Simulation summary

SCAN run on Mg4S3Te (space group Pm) finished: directionally averaged hole effective mass (harmonic mean) = 0.676 m_0
DFT (PBEsol) run on W4S3O5, isolated sheet finished: lowest ω_opt(Γ) (< 0 if imaginary) = 152.1 1/cm
DFT-LDA run on Pb2SSe (space group R-3m) (remark: doubtful: it includes the strain energy of another functional's geometry) finished: relative energy E_rel (reference: C2/m structure) = -2.59 meV/atom
GW (G₀W₀@PBE) run on monoclinic InSe (space group C2/m), +2.4% biaxial strain in the (001) plane finished: calculated band gap = 0.56 eV; vs experimental value: unstrained InSe (rhombohedral, R3m): band gap = 1.32 eV (indirect)
rev-vdW-DF2 run on PtPdS4, sheet finished: electron effective mass = 0.43 m_0
DFT (PBEsol) run on Ru2CoNiSi8 (space group R3m) finished: heat of formation = -0.44 eV/atom
DFT (r2SCAN) run on Ba2BiTaO6 (space group P4/mmm), on the lattice of Pb2BiTaO6 finished: calculated band gap = 0.00 eV; vs experimental value: Ba2BiTaO6 (R-3): band gap = 3.2 eV (film, 40 nm, optical absorption)
DFT-LDA run on CdHg5Te6 (space group C2) finished: electron effective mass = 0.28 m_0
DFT (r2SCAN) run on bromargyrite (AgBr) finished: C44 = 7.33 GPa, νH = 0.397, speed of sound (longitudinal, polycrystalline) = 3.040 km s⁻¹, transverse acoustic velocity vT in polycrystalline form = 1.256 km s⁻¹, Debye temperature from elastic constants = 146.1 K; vs experimental value: C44 = 7.2 GPa (bromyrite, single crystal, 299 K), Poisson's ratio = 0.401 (treated as isotropic solid), longitudinal speed of sound = 3.06 km/s (low temperature, LA phonon velocity near zone centre), Debye temperature = 150 K
HSE06@PBE run on SiGe2N4 (space group P21/m), +3% shear strain between [001] and [010] finished: calculated min. direct gap = 4.177 eV
DFT (PBE) run on BiPd (space group Cmc21) finished: heat of formation = -0.29 eV/atom
DFT (PBE) run on MnZnS2 (space group Cm), -0.5% biaxial strain in the (001) plane finished: magnetization M = 0.00 μB/atom